Computed values

| Formula | Space group | System | Method | Calculated band gap [eV] | experimental value |
|---|---|---|---|---|---|
| rock-salt NaF | - | - | GW (G0W0@PBE) | 11.10 | band gap 11.0 eV |
| CsCl-type CoAl | - | under 9 GPa | LDA (VWN) | 0.00 | CoAl (Pm-3m) at ambient pressure: band gap 0 eV (metallic, no gap) |
| hexagonal CdTe | - | +2% (11-20) biaxial strain | PBE0 | 1.92 | CdTe (P63mc): band gap 1.47 eV (film, UV-Vis absorption) |
| cubic ZrO2 | #225 | - | HSE06 hybrid DFT | 5.07 | band gap 5.8 eV (cubic fluorite, indirect) |
| ZnIn4GeN6 | #8 | - | optB88-vdW | 0.00 | - |
| TaMoS2Se2 | #187 | -2% (0001) biaxial strain | RPBE | 0.00 | - |
| ZnCdGa4Se8 (zinc cadmium gallium selenide) | #5 | - | DFT (PBEsol) | 1.36 | - |
| Fe-Pd compound FePd4 | #166 | - | optB88-vdW | 0.00 | - |